Computed values

LiPSe2 (space group Cc); PBE; K_0: 19 GPa
Cd4HgSe5 (space group I-4, No. 82); PBEsol; K_0: 52 GPa
NaCl-type copper monobromide; r²SCAN; K_0: 59 GPa [lab value: CuBr (zincblende, F-43m): bulk modulus = 39 GPa]
BaCaSn2O6 (space group Amm2); SevenNet-0 (machine-learned potential); K_0: 130 GPa
PdS (space group P63mc); PBE; K_0: 82 GPa
Sc2LuAlO6 (space group R3); PBE; K_0: 177 GPa
cinnabar-type mercury(II) selenide; r²SCAN+rVV10; K_0: 26 GPa [lab value: HgSe (F-43m): bulk modulus = 51.66 GPa (ultrasonic elastic constants)]
AsP (space group Cmc21, No. 36); LDA; K_0: 46 GPa
RuPtGa2 (space group P4/mmm); PET-OMat-S (machine-learned potential); K_0: 182 GPa
Ge3N4 (trigermanium tetranitride) (space group I-43d, No. 220); SevenNet-l3i5 (machine-learned potential); K_0: 182 GPa [lab value: Ge3N4 (Fd-3m): bulk modulus = 322 GPa (laser ultrasonics)]
GeSi (space group Imm2, No. 44); LDA; K_0: 86 GPa
Co4Ni2Ru (space group Cm, No. 8); PET-OMat-S (machine-learned potential); K_0: 177 GPa
HfZr3N4 (space group Cmmm); PET-OMat-S (machine-learned potential); K_0: 239 GPa
NbO6Sr2Zr (space group P4/mmm, No. 123); SevenNet-l3i5 (machine-learned potential); K_0: 160 GPa
Ge3N8Sn3 (space group Imm2, No. 44); MACE-MPA-0+D3(BJ) (machine-learned potential); K_0: 202 GPa
C2SiZr (space group P4/mmm, No. 123); PBEsol; K_0: 205 GPa
Ga4SeTe3 (space group P3m1, No. 156); PBE+D3(BJ); K_0: 28 GPa
NaYF4 (sodium yttrium tetrafluoride) (space group R-3m, No. 166); PET-MAD-S 1.6 (machine-learned potential); K_0: 58 GPa
Co3Pt2Si10 (space group C2/m, No. 12); MACE-MPA-0 (machine-learned potential); K_0: 170 GPa
PPbSY (space group P4/mmm, No. 123); vdW-DF-cx; K_0: 76 GPa
AlGaP2 (space group P3m1, No. 156); PBE; K_0: 80 GPa
AuB8Fe (space group C2/m, No. 12); PET-OMat-S (machine-learned potential); K_0: 186 GPa
MoNi (space group P4/mmm, No. 123); PET-OMat-S (machine-learned potential); K_0: 229 GPa
InGaSe3 (space group P63/mmc); PBE; K_0: 54 GPa